{"formula": "zinc metastannate (ZnSnO3)", "sg": "R3c", "case": "+2% isotropic strain within the (0001) plane", "expt.": "unstrained ZnSnO3 (R3c): band gap 3.4 eV", "xc": "HSE06@PBE", "calculated Eg [eV]": 2.5}
{"formula": "SrAl4", "sg": "I4/mmm", "case": "-3% uniaxial strain along [001]", "xc": "revPBE+D3(BJ)", "calculated Eg [eV]": 0.0}
{"formula": "arsenic triselenide (As2Se3)", "sg": "C2/m", "case": "+3% isotropic strain within the (100) plane", "expt.": "unstrained As2Se3 (amorphous): optical gap 1.76 eV (Tauc plot)", "xc": "HSE06@PBE", "calculated Eg [eV]": 0.7}
{"formula": "Li7TaO6", "sg": "R3", "case": "+1.5% isotropic strain within the (0001) plane", "xc": "PBE", "calculated Eg [eV]": 4.4}
{"formula": "TiSiO4", "sg": "F-43m", "xc": "PBE", "calculated Eg [eV]": 4.0}
{"formula": "CdScInO4", "sg": "R3m", "xc": "r2SCAN", "calculated Eg [eV]": 1.6}
{"formula": "lithium hexafluorophosphate (LiPF6)", "sg": "R-3", "case": "(0001) in-plane biaxial strain of +3%, no out-of-plane cell relaxation", "xc": "HSE06@PBE", "calculated Eg [eV]": 9.9}
{"formula": "MnP-type VAs", "sg": "Pnma", "case": "+2% biaxial strain in the (010) plane", "expt.": "unstrained VAs (Pnma): band gap 0 eV (metallic, no gap)", "xc": "LDA", "calculated Eg [eV]": 0.0}
{"formula": "silver selenide (Ag2Se)", "sg": "Pn-3m", "case": "pressure: 1.5 GPa", "expt.": "Ag2Se (P212121) at ambient pressure: band gap 0.08 eV (293 K)", "xc": "PBE0@PBE", "calculated Eg [eV]": 3.4}
{"formula": "Ge2Si3", "sg": "R-3m", "case": "+4.5% isotropic strain within the (11-20) plane", "xc": "PBE", "calculated Eg [eV]": 0.0}
{"formula": "Ge2SiC", "sg": "P-4m2", "case": "-1% isotropic strain within the (100) plane", "xc": "LAK", "calculated Eg [eV]": 0.0}
{"formula": "Ga2B3N3P2", "sg": "Cm", "case": "in the Al2B3N3P2 lattice", "xc": "PBEsol", "calculated Eg [eV]": 1.0}
{"formula": "Ge3Si", "sg": "R-3m", "case": "(0001) in-plane biaxial strain of +1.5%, no out-of-plane cell relaxation", "xc": "HSEsol", "calculated Eg [eV]": 0.6}
{"formula": "wurtzite zinc oxide", "expt.": "band gap 3.37 eV (powder, 10 K, photoluminescence)", "xc": "r2SCAN", "calculated Eg [eV]": 1.2}
{"formula": "2H-gallium(II) sulfide", "expt.": "band gap 2.4 eV (approximate)", "xc": "PBE+D3(BJ)", "calculated Eg [eV]": 1.5}
{"formula": "ScAs", "sg": "Fm-3m", "case": "on the lattice of ScS", "expt.": "unstrained ScAs (Fm-3m): band gap 0 eV (metallic, no gap)", "xc": "PBE", "calculated Eg [eV]": 0.0}
{"formula": "WMoS2Se2", "sg": "P-6m2", "expt.": "WMoS2Se2 (alloy, P63/mmc): optical gap 1.74 eV (nanostructure, UV-Vis absorbance)", "xc": "HSE06", "calculated Eg [eV]": 1.3}
{"formula": "Rh2O3(II)-type indium oxide", "expt.": "In2O3 (phase not stated): optical gap 3.7 eV (direct)", "xc": "HSE06@PBE", "calculated Eg [eV]": 2.4}
{"formula": "CsLuSeTe", "sg": "Pmm2", "xc": "PBE0", "calculated Eg [eV]": 3.0}
{"formula": "CdZnSe2", "sg": "P3m1", "expt.": "CdZnSe2 (alloy, F-43m): band gap 2.1 eV (experimental value quoted from Adachi's 2009 compilation)", "xc": "PBEsol", "calculated Eg [eV]": 0.6}
{"formula": "alpha-molybdenum disilicide", "case": "(110) in-plane biaxial strain of +2%, no out-of-plane cell relaxation", "xc": "AM05", "calculated Eg [eV]": 0.0}
{"formula": "CoAl4", "sg": "I4/m", "case": "uniaxial [001] strain of -0.8%", "xc": "PBEsol", "calculated Eg [eV]": 0.0}
{"formula": "PtNiGeSi", "sg": "Pm", "case": "+3% biaxial strain in the (001) plane, other dimensions held", "xc": "PBE", "calculated Eg [eV]": 0.0}
{"formula": "BiTiO3", "sg": "Pm-3m", "case": "pressure: 8 GPa", "xc": "PBE", "calculated Eg [eV]": 0.0}
{"formula": "LuInGa2O6", "sg": "P-3m1", "xc": "HSE06", "calculated Eg [eV]": 3.6}
{"formula": "MgZnO2", "sg": "P-4m2", "case": "+1.2% isotropic strain within the (001) plane", "expt.": "MgZnO2 (alloy, P63mc): band gap 4.5 eV (film)", "xc": "HSE06@PBE", "calculated Eg [eV]": 3.6}
{"formula": "SiGe3O8", "sg": "Immm", "case": "+1.5% isotropic strain within the (001) plane", "xc": "HSE06@PBE", "calculated Eg [eV]": 3.8}
{"formula": "CsRbTiCl6", "sg": "F-43m", "xc": "HSE06", "calculated Eg [eV]": 3.6}
{"formula": "B2NAs", "sg": "P-6m2", "xc": "rev-vdW-DF2", "calculated Eg [eV]": 0.4}
{"formula": "W2MoSi6", "sg": "C222", "case": "+2% biaxial strain in the (001) plane", "xc": "RPBE", "calculated Eg [eV]": 0.0}
{"formula": "MoSeTe", "sg": "C2/m", "xc": "GW (G₀W₀@PBE)", "calculated Eg [eV]": 0.8}
{"formula": "Na2ClBr", "sg": "R-3m", "case": "+1% isotropic strain within the (10-10) plane", "xc": "PBE0@PBE", "calculated Eg [eV]": 6.0}